{"compound": "Pt2GeSi", "space_group": "Pmc21", "method": "r²SCAN", "N(E) within ~0.2 eV of EF [states/eV per atom]": 0.229}
{"compound": "InAl5As3P3", "space_group": "P3m1", "system": "under 6 GPa pressure", "method": "r2SCAN50", "calculated band gap [eV]": 3.16}
{"compound": "PbAs", "space_group": "P-3m1", "method": "PET-OMat-S (machine-learned potential)", "remark": "doubtful: it includes the strain energy of another functional's geometry", "ΔEf [eV per atom]": 0.19}
{"compound": "LaPtSi2", "space_group": "Cmcm", "method": "PBEsol", "N(E) within ~0.2 eV of EF [states/eV per atom]": 0.364}
{"compound": "Pd8Te", "space_group": "I4/mmm", "system": "+1.5% uniaxial deformation along [110]", "method": "MACE-MPA-0 (machine-learned potential)", "mean atomic volume [Å3/atom]": 16.0}
{"compound": "Ir2CoAl2", "space_group": "I4/mmm", "method": "PBEsol", "N(E) within ~0.2 eV of EF [states/eV per atom]": 1.138, "spin polarization around the Fermi energy [%]": -62.74, "maximum local spin moment [μB]": 1.764}
{"compound": "PbSnHgSe3", "space_group": "Imm2", "method": "r²SCAN", "calculated band gap [eV]": 0.00}
{"compound": "Fe5Co6Ga", "space_group": "Cmmm", "method": "r²SCAN", "polycrystalline longitudinal sound velocity [km/s]": 6.526, "polycrystalline transverse sound velocity [km/s]": 3.742, "Debye temperature derived from elastic moduli [K]": 548.6}
{"compound": "Ag2AuSn", "space_group": "P4/mmm", "method": "rVV10", "remark": "doubtful: it includes the strain energy of another functional's geometry", "ΔEf [eV per atom]": 0.02}
{"compound": "MnCu5As", "space_group": "P4/mmm", "system": "under 20 GPa pressure", "method": "r²SCAN", "mean atomic volume [Å3/atom]": 12.1}
{"compound": "Sr3Sc2Cu2O5Se2", "space_group": "I4/mmm", "method": "PBEsol", "mean atomic volume [Å3/atom]": 15.7}
{"compound": "B1 ScN", "system": "-0.75% equibiaxial strain in (110)", "method": "HSE12", "mean atomic volume [Å3/atom]": 11.2, "experiment": "unstrained ScN (Fm-3m): volume = 11.46 Å³/atom (diffraction)"}